Computed values

| Compound | Space group | System | Functional | Remark | Result | measured |
|---|---|---|---|---|---|---|
| ordered W$_{0.5}$Mo$_{0.5}$N | Pmm2, No. 25 | $\mathrm{V_{N}}^{×}$ (next to 4 Mo and 2 W), supercell size: 32 atoms | DFT (PBE) | - | near-Fermi-level density of states (DOS, window half-width ≈ 0.4 eV) 0.466 states/eV per atom | - |
| WCu$_5$ | P6$_3$22, No. 182 | (10$\bar{1}$0) surface plane, thickness t = 7.7 Å | DFT (PBE) | - | work function Φ 4.13 eV | - |
| tellurium | Pm$\bar{3}$m, No. 221 | (001) surface plane, thickness t = 9.6 Å | DFT (PBE) | - | computed bandgap energy 0.00 eV | Te (P3121): band gap = 0.34 eV (at 10 K, by optical absorption, on a single crystal) |
| β-silicon nitride | P6$_3$/m, No. 176 | $\mathrm{Ga_{Si}}$, 1-in-12 replacement | RPBE | - | computed widest gap in the density of states around E$_F$ 4.317 eV; computed E$_{gap}$ (HOMO-LUMO) 0.000 eV | undoped Si3N4 (cubic spinel, Fd-3m): band gap = 4.8 eV (powder, soft X-ray absorption and emission spectroscopy) |
| ordered Ga$_{0.5}$Al$_{0.5}$N | - | (11$\bar{2}$0)-oriented slab, roughly 8 Å in thickness, outermost Ga sites occupied by B | DFT (PBEsol) | - | average nearest-neighbor distance 1.726 Å; thickness between the outermost atoms 5.848 Å; distance from a substituent to the closest unsubstituted atom of the slab 1.451 Å | - |
| rocksalt zirconium nitride | Fm$\bar{3}$m, No. 225 | $\mathrm{B_{i}}^{×}$, supercell size: 32 atoms | DFT (PBEsol) | - | near-Fermi-level density of states (DOS, window half-width ≈ 0.4 eV) 0.286 states/eV per atom | - |
| PtPdGe$_2$ | Pmc2$_1$, No. 26 | (010) surface plane, thickness t = 18.5 Å | DFT (PBEsol) | - | near-Fermi-level density of states (DOS, window half-width ≈ 0.2 eV) 0.442 states/eV per atom | - |
| zincblende aluminum phosphide | F$\bar{4}$3m, No. 216 | - | GFN1-xTB (tight binding) | - | volume 21.5 Å³ per atom | - |
| KO$_3$Cl phase II | - | $\mathrm{V_{Cl}}^{×}$, supercell size: 45 atoms | PBE0@PBE | doubtful | computed widest gap in the density of states around E$_F$ 4.140 eV | undoped KO3Cl (P21/m): band gap = 8.0 eV (reflection and photoemission yield spectra) |
| Ruddlesden-Popper barium orthoplumbate | I4/mmm, No. 139 | (001) surface plane, thickness t = 19.9 Å | SevenNet-0 (machine-learned potential) | - | surface energy γ 0.51 J m⁻² | - |
| ZnCd$_2$Sb$_2$P$_4$ | P$\bar{4}$2m, No. 111 | - | SevenNet-0 (machine-learned potential) | doubtful: the cell and its end members may not have kept one structure | alloy formation enthalpy from the P$\bar{4}$3m parent compounds Zn$_3$Sb$_2$P$_4$ and Cd$_3$Sb$_2$P$_4$ -9.859 meV per atom | - |
| ZrSiC$_2$ | R3m, No. 160 | (11$\bar{2}$0) surface plane, thickness t = 9.9 Å | hybrid DFT (HSE06) | - | conduction band minimum below the vacuum level 2.51 eV | - |
| GaBAl$_2$As$_2$Sb$_2$ | Cm, No. 8 | - | hybrid DFT (HSE06) | - | computed bandgap energy 0.86 eV | - |
| tantalum digermanide | P3$_2$12, No. 153 | $\mathrm{H_{i}}^{×}$, supercell size: 27 atoms | DFT (PBE) | - | near-Fermi-level density of states (DOS, window half-width ≈ 0.4 eV) 0.309 states/eV per atom | - |
| AuCd-type MoIr | - | (001) surface plane, thickness t = 9.6 Å | vdW-DF-cx | - | near-Fermi-level density of states (DOS, window half-width ≈ 0.2 eV) 0.955 states/eV per atom | - |
| B1 scandium monosulfide | - | (001) surface plane, thickness t = 12.9 Å | PET-OMAD-S (machine-learned potential) | - | surface energy γ 0.60 J m⁻² | - |
| Sc4AlInN6 | C2/m | neutral N vacancy (site 1 of 2), 48-atom cell | DFT (r2SCAN) | - | average outward relaxation of the first-neighbor shell around the defect 0.069 Å; greatest distance moved by any host atom 0.245 Å | - |
| BaAu$_2$PbO$_4$ | C2/m, No. 12 | (010) surface plane, thickness t = 3.8 Å | PW91 | - | conduction band minimum below the vacuum level 4.66 eV | - |
| Sn$_6$C$_5$Ge | P3m1, No. 156 | $\mathrm{As_{C}}$ (site 5 of 5), 1-in-15 replacement | DFT-LDA | doubtful: it includes the strain energy of another functional's geometry | substitution energy -0.13 eV | - |
| ReRu | R$\bar{3}$m, No. 166 | (11$\bar{2}$0) surface plane, thickness t = 5.4 Å | PET-OMAD-S (machine-learned potential) | - | surface energy γ 3.24 J m⁻² | - |
| NaBi | - | (110)-oriented slab, film thickness ~12 Å, {100}-oriented with respect to the parent cubic axes | WC | - | computed bandgap energy 0.00 eV | - |
| ordered Sn$_{0.5625}$Si$_{0.4375}$ | Cm, No. 8 | - | DFT-LDA | doubtful: it includes the strain energy of another functional's geometry | enthalpy of formation 0.14 eV/atom | - |
| B20 AlPt | P2$_1$3, No. 198 | (001) surface plane, thickness t = 4.9 Å | MEAM (force field) | doubtful | surface energy γ 1.24 J m⁻² | - |
| Ta3NbC4 | Cmmm | neutral Nb vacancy, 32-atom cell | DFT (PBE) | - | average outward relaxation of the first-neighbor shell around the defect 0.021 Å; greatest distance moved by any host atom 0.078 Å | - |